Mg1 Na1 P1 [P6_3mc, No. 186], +2.25% equibiaxial strain in (0001) by PBE+D3(BJ) -> calculated E_g (direct) 0.981 eV
Ge1 Mg1 N2 [P3m1, No. 156], +0.5% equibiaxial strain in (0001) by HSE03 -> calculated E_g (direct) 0.946 eV; vs measured: Ge1 Mg1 N2 (Pna21): band gap 4.28 eV (film, optical transmittance)
As1 Ga2 P1 [Pmn2_1, No. 31] by revPBE+D3(BJ) -> calculated E_g (direct) 0.985 eV; vs measured: GaP0.5As0.5 (alloy, F-43m): smallest direct gap 2.04 eV (polycrystal, 1e+17 carriers per cm³, 300 K, electroreflectance)
Ag2 S1 [Cmcm, No. 63], +2.4% equibiaxial strain in (100) by PBE0 -> calculated E_g (direct) 2.476 eV; vs measured: unstrained Ag2 S1 (P21/c): band gap 0.9 eV (300 K)
Cd1 Ga2 S4 [Fd-3m, No. 227] by HSE06 -> calculated E_g (direct) 2.757 eV; vs measured: Cd1 Ga2 S4 (thiogallate, I-4): smallest direct gap 3.25 eV (300 K, forbidden transition, optical)
Ge1 Mg2 O6 Ti1 [R3, No. 146] by PBEsol -> calculated E_g (direct) 3.440 eV
sillimanite (Al2SiO5), +3% equibiaxial strain in (100) by HSE06@PBE -> calculated E_g (direct) 6.764 eV; vs measured: unstrained Al2SiO5 (Pnma): band gap 9.1 eV (single crystal, XPS valence edge plus core-level electron energy loss onset)
Pb2SeTe [P-6m2], at 8 GPa by revPBE -> calculated E_g (direct) 0.327 eV; vs measured: PbSe0.5Te0.5 (alloy, Fm-3m) at ambient pressure: band gap 0.3 eV (300 K, optical gap)
Al1 Ga1 N2 [P3m1, No. 156], -2.25% uniaxial strain parallel to [0001] by HSE06@PBE -> calculated E_g (direct) 4.086 eV
Cu3 S3 Sc1 [R-3, No. 148] by PBEsol -> calculated E_g (direct) 1.117 eV; vs measured: Cu3 S3 Sc1 (trigonal, P-3): band gap 1.86 eV (thermal gap from conductivity)
Mg1 O6 Zn5 [P-4m2, No. 115], ε = +1.5% along [100], all other strain components zero by GLLB-SC -> calculated E_g (direct) 2.570 eV
Li1 Na1 Se2 [P3m1, No. 156] by HSEsol -> calculated E_g (direct) 1.214 eV
O3 Pb1 Ti1 [Amm2, No. 38], +1.5% equibiaxial strain in (001) by HSEsol -> calculated E_g (direct) 3.591 eV
As1 Bi1 S1 Te2, freestanding sheet by HSE06@PBE -> calculated E_g (direct) 1.551 eV
ZnInGaO4 [R3m] by PBE -> calculated E_g (direct) 1.113 eV; vs measured: ZnInGaO4 (R-3m): band gap 3.27 eV (powder, optical gap)
Al1 Lu2 O6 Y1 [I4/m, No. 87], at the lattice parameters of Lu2ScAlO6 by revPBE -> calculated E_g (direct) 3.482 eV
Ge1 O4 Si1 [Cmmm, No. 65], at the lattice parameters of SnSiO4 by HSE06 -> calculated E_g (direct) 2.554 eV
B1 NaI by GLLB-SC -> calculated E_g (direct) 6.708 eV; vs measured: band gap 5.8 eV
Al1 Cu2 La1 O4 [C2/m, No. 12], at 5 GPa by PBEsol -> calculated E_g (direct) 1.648 eV
K2 Nb1 O6 Ta1 [P4/mmm, No. 123] by HSE06@PBE -> calculated E_g (direct) 3.833 eV
O6 Pb2 Sn1 Ti1 [P4/mmm, No. 123] by HSE06 -> calculated E_g (direct) 3.051 eV
Be3 O4 Zn1 [Amm2, No. 38], +2.25% uniaxial strain parallel to [010] by GW (G0W0@PBE) -> calculated E_g (direct) 5.831 eV
Al1 Ga1 P1 Sb1 [R3m, No. 160] by r2SCAN -> calculated E_g (direct) 0.732 eV
Al1 La1 O3 [I4/mcm, No. 140], -1% uniaxial strain parallel to [001] by PBE -> calculated E_g (direct) 3.777 eV; vs measured: unstrained Al1 La1 O3 (R-3c): band gap 5.6 eV (single crystal, optical measurement)